Calculated properties

LuZrPSe (No. 160), on the lattice of ScZrPSe by HISS → calculated E_gap 0.00 eV
ZrIr2 (Cmmm), on the lattice of TiIr2 by HISS → calculated E_gap 0.00 eV; vs observed: unstrained ZrIr2 (Fd-3m): band gap 0 eV (a metal, no gap)